crystal; symmetry; case; method; result; expt.
LiNaMoSe4; I-4, tetragonal; -; PBEsol0; computed min. direct gap 2.676 eV; -
ordered RbNa0.5Li0.5Se; P-4m2, tetragonal; cell parameters taken from Cs2NaLiSe2; HSE06 hybrid DFT; computed min. direct gap 2.955 eV; -
SrInF5; P-1, triclinic; -; rVV10; computed min. direct gap 3.423 eV; -
MoSSe; Cm, monoclinic; +2.25% biaxial strain parallel to (100); HSE06+D3(BJ); "computed min. direct gap 1.695 eV; elastic strain energy 15.48 meV atom⁻¹; mean in-plane stress (negative in compression) 6.029 GPa"; -
LuPO4; P4/nbm, tetragonal; -; RS-DDH; computed min. direct gap 7.820 eV; LuPO4 (I41/amd): optical gap = 8.6 eV (host exciton creation energy)
CsTlGeCl5Br; Imm2; -; r2SCAN meta-GGA; computed min. direct gap 2.069 eV; -
LiHfNO; Pmmn, orthorhombic; -; r2SCAN meta-GGA; computed min. direct gap 2.329 eV; -
InGa2As3; I-4m2, tetragonal; -; r2SCAN meta-GGA; computed min. direct gap 0.479 eV; -
AlGaN2; Pmn21; -; HSE06 hybrid DFT; computed min. direct gap 4.278 eV; -
AlB2N2P; I-4m2, tetragonal; uniaxially strained by +3% along [001], zero transverse strain; WC; computed min. direct gap 1.226 eV; -
AlSiTe3; C2/m, monoclinic; +1% biaxial strain parallel to (001); evGW@r2SCAN; computed min. direct gap 2.072 eV; -
FrCs3Br4; Cmmm, orthorhombic; -; TM; computed min. direct gap 4.113 eV; -
CaClI; C2/m; -3% uniaxial strain along [001]; PBEsol+D3; computed min. direct gap 4.058 eV; -
Rb3In2I5; C2/m; -; HSEsol; computed min. direct gap 3.172 eV; -
Li2RaGeSe4; I-42m; -0.8% biaxial strain in the (001) plane; r2SCAN+D3(BJ)-ATM; computed min. direct gap 1.852 eV; -
Bi2PbSnO6; R-3; -; HSE06 hybrid DFT; computed min. direct gap 2.781 eV; -
scheelite-type YVO4; I4_1/a, tetragonal; uniaxially strained by +2% along [001], zero transverse strain; GLLB-SC; computed min. direct gap 4.580 eV; unstrained YVO4 (I41/amd): band gap = 3.5 eV (host of activated phosphor)
Sr2MgBN3; P4/mmm; -; r2SCAN meta-GGA; computed min. direct gap 1.246 eV; -
wurtzite CdTe; P63mc; +3% biaxial strain in the (11-20) plane; r2SCANh+SOC; "computed min. direct gap 1.203 eV; elastic strain energy 12.59 meV atom⁻¹; mean in-plane stress (negative in compression) 1.920 GPa"; CdTe (wurtzite, P63mc): band gap = 1.53 eV (nanostructure, micro-photoluminescence)
RbKInF5; Pmmm; -; HISS+SOC; computed min. direct gap 7.899 eV; -
V2MoO8; Cmm2, orthorhombic; +2% biaxial strain parallel to (001); HSE06 hybrid DFT; computed min. direct gap 2.441 eV; -
Sn3Pb5O12; P1; -; DFT (PBEsol); computed min. direct gap 0.967 eV; -
MgPbF6; Fm-3m, cubic; -; HSE06 hybrid DFT; computed min. direct gap 5.218 eV; -
RbAsS2; Cc, monoclinic; +2% biaxial strain parallel to (010); DFT (PBEsol); computed min. direct gap 1.989 eV; -